First-principles data

At the PBE level, B2 NiMn (Pm$\bar{3}$m) shows a density of states within about 0.4 eV of the Fermi level of 0.744 states/eV per atom, a spin polarisation near the Fermi level of -44.11 % and a largest spin moment on one atom of 3.356 μB.

At the PBE level, a neutral Sn-site vacancy in rhombohedral Au$_5$Sn (R32) (24-atom cell) (remark: doubtful) shows a density of states within about 0.4 eV of the Fermi level of 0.362 states/eV per atom.

According to r²SCAN, Mn substituting for Cu in Cu2TlTe2 (I4/mmm) (1 in 10) has a density of states within about 0.4 eV of the Fermi level of 0.357 states/eV per atom, a spin polarisation near the Fermi level of 4.95 %, a net spin moment of the cell of 4.09 μB and a largest spin moment on one atom of 4.098 μB.

At the PBE level, a Sn substitutional on Ti in rocksalt TiN (1 in 16) shows a density of states within about 0.4 eV of the Fermi level of 0.366 states/eV per atom.

According to rev-vdW-DF2, trigonal Hf$_2$ZrSe$_3$Te$_3$ (P3m1) has a density of states within about 0.4 eV of the Fermi level of 0.226 states/eV per atom.

According to PBEsol, Sn substituting for Sb (13-fold site) in Co3Ag3Sb2 (P4mm) (25% Sn) has a density of states within about 0.4 eV of the Fermi level of 0.889 states/eV per atom, a spin polarisation near the Fermi level of -44.87 %, a net spin moment of the cell of 7.505 μB and a largest spin moment on one atom of 1.587 μB.

According to revPBE, Sr2RuFeO6 (Fm-3m) (remark: not the ground state) has a density of states within about 0.4 eV of the Fermi level of 0.649 states/eV per atom, a spin polarisation near the Fermi level of 23.47 % and a largest spin moment on one atom of 3.648 μB.

At the PBE+SOC level, a Sn substitutional on Si in orthorhombic HfTiGe$_2$Si$_2$ (F222) (25% Sn) shows a density of states within about 0.4 eV of the Fermi level of 0.360 states/eV per atom.

At the PBEsol level, an Y substitutional on Sc in hexagonal Sc$_3$Al (P6$_3$/mmc) (8.33% Y) shows a density of states within about 0.4 eV of the Fermi level of 1.294 states/eV per atom.

According to LDA, Fe3Sn (Fm-3m) has a density of states within about 0.4 eV of the Fermi level of 0.935 states/eV per atom, a spin polarisation near the Fermi level of -30.78 % and a largest spin moment on one atom of 2.490 μB. When Fe3Sn (P63/mmc) is measured, the ordered moment is 2.27 μB (single crystal, for Fe, 2 K, SQUID saturation magnetisation per Fe).

At the PBE level, an O substitutional on N in tetragonal Ta$_4$CN$_2$ (I4/mmm) (25% O) shows a density of states within about 0.4 eV of the Fermi level of 0.397 states/eV per atom.

At the LDA level, CoPtPd4Ni2 (R3m) shows a density of states within about 0.4 eV of the Fermi level of 1.419 states/eV per atom, a spin polarisation near the Fermi level of -42.76 % and a largest spin moment on one atom of 1.885 μB.

According to r²SCAN, Ge substituting for Si (next to 2 Si and 4 Ti) in ZrTi3Si8 (Amm2) (12.5% Ge) has a density of states within about 0.4 eV of the Fermi level of 0.270 states/eV per atom.

According to LDA, a Zn substitutional on Pd in L11 PdPt (R$\bar{3}$m) (1 in 16) (remark: doubtful) has a density of states within about 0.4 eV of the Fermi level of 1.389 states/eV per atom.

According to PBEsol, a neutral Ta-site vacancy in cubic perovskite SrTaO$_3$ (Pm$\bar{3}$m) (40-atom cell) (remark: doubtful) has a density of states within about 0.4 eV of the Fermi level of 0.140 states/eV per atom.

According to r2SCAN+rVV10, PdCuSi3Ge (R3m) has a density of states within about 0.4 eV of the Fermi level of 0.282 states/eV per atom.

At the PBE level, a N substitutional on C in hexagonal NbWAlC (P$\bar{6}$m2) (1 in 8) shows a density of states within about 0.4 eV of the Fermi level of 0.486 states/eV per atom.

At the PBE level, a neutral Mg vacancy (next to 3 Ge and 9 Mg) in Mg5Ge (R32) (24-atom cell) shows a density of states within about 0.4 eV of the Fermi level of 0.429 states/eV per atom.

At the PBE+D3 level, a neutral P-on-Sb antisite in monoclinic Al$_4$N$_2$SbP (Pm) (32-atom cell) shows a density of states within about 0.4 eV of the Fermi level of 0.115 states/eV per atom.

According to vdW-DF-C09, a neutral vanadium-site vacancy in hexagonal Nb$_2$VN$_3$ (P$\bar{6}$m2) (24-atom cell) has a density of states within about 0.4 eV of the Fermi level of 0.377 states/eV per atom, a spin polarisation near the Fermi level of 19.15 %, a net spin moment of the cell of 1.277 μB and a largest spin moment on one atom of 0.403 μB.

According to rSCAN, hexagonal SnGe (P6$_3$mc) has a density of states within about 0.4 eV of the Fermi level of 0.045 states/eV per atom.

At the PBE level, a neutral Si-site vacancy in orthorhombic Ta$_3$NbC$_3$Si (Immm) (32-atom cell) shows a density of states within about 0.4 eV of the Fermi level of 0.396 states/eV per atom.

At the RPBE+SOC level, tetragonal Au$_4$Ga$_2$Sn$_4$BiSb (P$\bar{4}$2m) (remark: doubtful) shows a density of states within about 0.4 eV of the Fermi level of 0.498 states/eV per atom.

At the r²SCAN level, orthorhombic ZrSc$_5$VTe$_2$ (Amm2) shows a density of states within about 0.4 eV of the Fermi level of 0.659 states/eV per atom and an energy of mixing from Zr6VTe2 and Sc6VTe2 in the P-62m structure of -23.03 meV/atom.

At the PBEsol level, BaTi2As2O (P4/mmm) shows a density of states within about 0.4 eV of the Fermi level of 0.617 states/eV per atom.

At the LAK level, NbMo3N4 (P-6m2) shows a density of states within about 0.4 eV of the Fermi level of 0.356 states/eV per atom.

According to PBEsol, Zr substituting for Hf in HfMoCN (P3m1) (1 in 9) has a density of states within about 0.4 eV of the Fermi level of 0.368 states/eV per atom.

At the r²SCAN level, orthorhombic HfTa$_2$C$_3$ (Immm) (under -1.5% of biaxial strain in the (001) plane ({110} on the underlying cubic axes)) shows a density of states within about 0.4 eV of the Fermi level of 0.256 states/eV per atom.

According to LAK, a neutral Li-site vacancy (14-fold site) in orthorhombic Li$_2$Ga (Cmcm) (36-atom cell) has a density of states within about 0.4 eV of the Fermi level of 0.240 states/eV per atom.

According to PBE+D3(BJ), a P substitutional on S (site 1 of 3) in trigonal WReS$_3$Se (P3m1) (8.33% P) has a density of states within about 0.4 eV of the Fermi level of 0.214 states/eV per atom.

According to PBEsol, B substituting for Si in CdSiCTe (P3m1) (1 in 9) has a density of states within about 0.4 eV of the Fermi level of 0.230 states/eV per atom.

At the LDA level, orthorhombic NbW$_3$Se$_8$ (Pmm2) shows a density of states within about 0.4 eV of the Fermi level of 0.301 states/eV per atom.